Calculated properties

Ni1 S1 [Cmc21] by PET-OMat-S (machine-learned potential) => ΔHf -0.32 eV/atom; vs experimental value: Ni1 S1 (α): formation enthalpy -82 kJ/mol
Li3 Sb1 Te4 [Pm-3m] by GGA-PBEsol => ΔHf -0.29 eV/atom
C7 Ge1 Si6 Sn2 [P3m1], +2.4% biaxial strain in the (0001) plane by GGA-PBE => volume per atom 13.5 Å^3/atom
Hf2 Mo1 N6 Zr3 [Cm] by PET-OMat-S (machine-learned potential) => VRH shear modulus G 138.3 GPa, VRH Young's modulus 350.4 GPa, Poisson's ratio (Hill) 0.266, vL (polycrystal) 6.698 km s⁻¹, polycrystalline transverse sound velocity 3.780 km s⁻¹, Debye temperature from elastic constants 553.2 K
scheelite-type SrMoO4 [I41/a], +4.5% shear strain between [001] and [110] by GGA-PBE => strain energy 2.913 meV atom⁻¹, shearing stress (τ) 1.361 GPa
Se3 W1 [P-421m], +0.8% biaxial strain in the (001) plane by PBE+D3(BJ) => strain energy 0.178 meV atom⁻¹, average in-plane normal stress (+ tensile, − compressive) 0.143 GPa
Ba2 Hf3 O9 Sr1 [P4/mmm] by GGA-PBE (remark: doubtful) => harmonic mean of the directional hole effective masses 1.312 m0
defect chalcopyrite CdGa2Te4 [I-4], +3.6% biaxial strain in the (001) plane by r2SCAN+D3(BJ) => volume per atom 32.9 Å^3/atom; vs experimental value: unstrained CdGa2Te4 (I-4): volume 31.32 Å³/atom (diffraction)
Cr1 O4 Ta1 [Cmmm], -2% biaxial strain in the (001) plane by GGA-PBE => maximum atom-resolved spin moment 2.776 Bohr magnetons, strain energy 11.41 meV atom⁻¹, average in-plane normal stress (+ tensile, − compressive) -8.144 GPa
C2 Cr3 Fe3 Ni2 [P-4m2], +1.6% uniaxial strain along [110], other dimensions held by GGA-PBEsol (remark: doubtful) => mean nearest-neighbor separation 2.018 Å, distance from nickel to the closest atom in its first coordination shell 2.598 Å, maximum distance from Ni to its first-shell neighbors 2.700 Å
La1 Sb2 [Cmcm], +1% biaxial strain in the (001) plane, other dimensions held by GGA-PBEsol => mean nearest-neighbor separation 3.174 Å, distance from lanthanum to the closest atom in its first coordination shell 3.243 Å, maximum distance from La to its first-shell neighbors 3.694 Å
Fe1 Li3 N2 [Ibam], +3.6% shear strain between [001] and [100] by GGA-PBE => total magnetic moment per atom 0.16 μ_B/atom